Ge3C (space group P-4m2) by MACE-MPA-0 (machine-learned potential) (remark: doubtful: it relaxed to a cell whose proportions differ from the given one's by over 8%) → bulk modulus 132 GPa
Y2Li2MgSn (space group P-6m2) by PET-OMat-S (machine-learned potential) → bulk modulus 40 GPa
Ca3PbS (space group Pm-3m), at 1 GPa by GGA-PBEsol (remark: doubtful: differences from other cells or methods may come from unequal k-meshes, smearings or other settings) → bulk modulus 44 GPa
rhombohedral CdO3Zr (space group R3c) by GGA-PBEsol → bulk modulus 177 GPa
rhombohedral As2HfMg (space group R-3m) by PET-OMAD-S (machine-learned potential) → bulk modulus 78 GPa
MoSeTe (space group P-6m2) by SevenNet-l3i5+D3(BJ) (machine-learned potential) → bulk modulus 46 GPa
trigonal AuNi2PtSi2 (space group P3m1) by PET-OMat-S (machine-learned potential) → bulk modulus 138 GPa
monoclinic C2Ge2Si3Zr (space group Pm) by PET-OMat-S (machine-learned potential) → bulk modulus 115 GPa
dhcp Ag by GGA-PBEsol → bulk modulus 118 GPa [experiment: Ag (Fm-3m): bulk modulus 103.6 GPa (single crystal, from (C11+2C12)/3, ultrasonic)]
tetragonal Au (space group I4/mmm) by EAM (force field) (remark: doubtful) → bulk modulus 167 GPa [experiment: Au (Fm-3m): bulk modulus 171 GPa (isothermal)]
cristobalite-type BO4P (space group I-4) by r²SCAN → bulk modulus 64 GPa [experiment: bulk modulus 56 GPa (powder, high-pressure X-ray diffraction)]
cubic CaF2 (space group Fm-3m) by BLYP → bulk modulus 73 GPa [experiment: bulk modulus 82 GPa]